GGA-PBEsol gives InSn in P63/mmc ((11-20) plane strained biaxially by -0.5%) a volume of 28.1 Å³/atom.

GGA-PBE predicts that Ba2YNbO6 in Fm-3m has a volume of 15.4 Å³/atom. Experimentally, Ba2YNbO6 (Fm-3m) has a volume of 14.99 Å³/atom (diffraction).

TPSS predicts that Mg5ZnO6 in Cmmm has a volume of 9.5 Å³/atom.

PET-MAD-S 1.6 (machine-learned potential) gives TiNbGe2Si2 in F222 ([010] axis strained uniaxially by +1%) a volume of 15.2 Å³/atom.

GGA-PBE gives InAlPAs in P3m1 a volume of 24.9 Å³/atom.

GGA-PBEsol predicts that PdHg2Zn in Pmm2 ((001) plane strained biaxially by -3%) has a volume of 17.2 Å³/atom.

LDA predicts that copper scandium oxide (CuScO2) in P-6m2 has a volume of 11.7 Å³/atom. Experimentally, CuScO2 (P63/mmc) has a volume of 12.78 Å³/atom (11 K, diffraction).

GGA-PBEsol predicts that B4 magnesium sulfide ((0001) plane strained biaxially by -1.6%) has a volume of 22.2 Å³/atom. In the lab, unstrained MgS (Fm-3m) shows a volume of 17.61 Å³/atom (diffraction).

rVV10 predicts that germanium selenide (GeSe) in P63/mmc has a volume of 24.2 Å³/atom. Experiment gives GeSe (Pnma) a volume of 22.91 Å³/atom (diffraction).

GGA-PBEsol predicts that ordered MnS0.5Se0.5 in P-6m2 (at 15 GPa) has a volume of 12.6 Å³/atom.

MACE-MPA-0 (machine-learned potential) predicts that MgHgZnTe3 in P3m1 ((0001) plane strained biaxially by -1.5%) has a volume of 33.1 Å³/atom.

PET-OMat-S (machine-learned potential) predicts that Ba2PbBi2 in Cmc21 has a volume of 42.9 Å³/atom.